Calculated properties

At the HSE level, AuGaS₂ (gold gallium sulfide) (R-3m) shows a calculated smallest direct gap of 2.466 eV.
At the GGA-PBEsol level, Sc₂InGaN₄ (scandium indium gallium nitride) (Cm) shows a calculated smallest direct gap of 1.490 eV.
At the HSE level, Li₂GeSe₂Te (Imm2) ((001) in-plane biaxial strain of +3%) shows a calculated band gap of 1.69 eV.
At the HSE level, intermetallic IrPt₄ (I4/m) shows a density of states within about 0.4 eV of the Fermi level of 1.000 states/eV per atom.
According to r²SCAN, VNb2 (P-3m1) has a resistivity times mean free path, ρλ (along c) of 4.949 10⁻¹⁶ Ω m².
At the HSE level, SrMg2Zn2 (C2/m) shows a volume of 25.8 Å³/atom.
At the DFT-LDA level, Ga₃AlNAs₃ (Pmm2) shows a formation energy of -0.35 eV/atom.
According to GGA-PBEsol, ZnGeN2 (I-42d) (remark: without LO-TO splitting) has a highest zone-center phonon frequency of 746 cm-1. In experiments on ZnGeN2 (Pna21), the highest zone-centre phonon is 785.9 cm⁻¹ (single crystal, polarized micro-Raman).
At the PET-OMAD-S (machine-learned potential) level, In₄S₅Te (C2/m) shows a lowest optical phonon at the zone centre (negative if imaginary) of -53.95 cm⁻¹.
At the HSE level, CsRbLi₂Te₂ (cesium rubidium lithium telluride) (P4mm) shows a formation energy of -1.19 eV/atom.
At the r²SCAN level, AgSO₃ (P2₁/m) (remark: without LO-TO splitting) shows a highest zone-center phonon frequency of 1151 cm-1.
At the r²SCAN level, intermetallic Co₂ZnSn (Fm-3m) ((110) in-plane biaxial strain of +0.8%) shows a calculated band gap of 0.00 eV.
At the HSE level, intermetallic LaAuGa₆ (P4/mmm) (at p = 10 GPa) shows a volume of 18.0 Å³/atom.
At the HSE level, gamma-TiCu (P4/nmm) (-3% biaxial strain in the (110) plane) shows a volume of 13.6 Å³/atom. In experiments on unstrained TiCu (P4/nmm), the volume is 14.22 Å³/atom (diffraction).
At the WC level, Co2B (C2/m) (remark: doubtful: it includes the strain energy of another functional's geometry) shows a formation energy of -0.26 eV/atom.
At the GGA-PBEsol level, intermetallic Y₃ZnAlIn (I4/mmm) shows a formation energy of -0.45 eV/atom.
At the r2SCAN+SOC level, Li₂ZnGeTe₄ (I-42m) shows a formation energy of -0.59 eV/atom.
At the r²SCAN level, Ta3Mo3Pt2 (R32) (remark: without LO-TO splitting) shows a highest zone-center phonon frequency of 263 cm-1.
According to GGA-PBEsol, intermetallic Co₄GaAlSn₂ (Pmmm) has a formation energy of -0.15 eV/atom.
At the GGA-PBEsol level, Ba₃CaSbTe₂Cl (Immm) shows a formation energy of -1.65 eV/atom.
According to HSE12, MgSe (magnesium selenide) (R3m) ([1-100] axis strained uniaxially by -0.8%) has a calculated smallest direct gap of 3.989 eV. As measured, unstrained MgSe (zinc blende, F-43m) has a band gap of 4.05 eV (300 K).
At the r²SCAN level, InB₃As₂Sb₂ (R3m) (remark: without LO-TO splitting) shows a highest zone-center phonon frequency of 646 cm-1.
According to GGA-PBEsol, LaOBr (P4/nmm) has a volume of 20.7 Å³/atom. When it is measured, the volume is 21.31 Å³/atom (diffraction).
At the PET-OMAD-S (machine-learned potential) level, Ga₃PAsBi (Imm2) (remark: without LO-TO splitting) shows a highest zone-center phonon frequency of 317 cm-1.
According to MS1, BeAg₂TiS₄ (beryllium silver titanium sulfide) (I-42m) has a hole mass (harmonic mean over directions) of 3.530 m_e.
According to r²SCAN, LiF₂ (lithium fluoride) (P-1) has a lowest optical phonon at the zone centre (negative if imaginary) of 61.00 cm⁻¹, a mean electronic relative permittivity of 2.201 and a long-wavelength refractive index (mean over directions) of 1.484.
According to GFN1-xTB (tight binding), SnSi4Ge2C (Cm) (-4.5% biaxial strain in the (001) plane) has a lowest optical phonon at the zone centre (negative if imaginary) of 40.60 cm⁻¹.
At the SevenNet-0 (machine-learned potential) level, K₂Cd₂OSe₂ (C2/m) ((010) in-plane biaxial strain of +1.5%) (remark: without LO-TO splitting) shows a highest zone-center phonon frequency of 468 cm-1.
According to Hartree-Fock, CsRb₃Se₂ (cesium rubidium selenide) (P-4m2) has a volume of 50.6 Å³/atom.
At the GW (G₀W₀@r2SCAN) level, Mg₃Zn₂S₅ (magnesium zinc sulfide) (R-3m) shows a calculated smallest direct gap of 3.295 eV.
At the rev-vdW-DF2 level, CdIn₂GeSb₃As (Cm) (remark: doubtful: it includes the strain energy of another functional's geometry) shows an energy of mixing from CdIn2GeAs4 and CdIn2GeSb4 in the I-42m structure of 8.225 meV/atom.
At the GGA-PBEsol level, La2NiCu (Amm2) shows a Poisson's ratio (Hill average) of 0.383, a longitudinal speed of sound in a polycrystal of 3.055 km/s, a transverse speed of sound in a polycrystal of 1.330 km/s and an elastic Debye temperature of 157.6 K.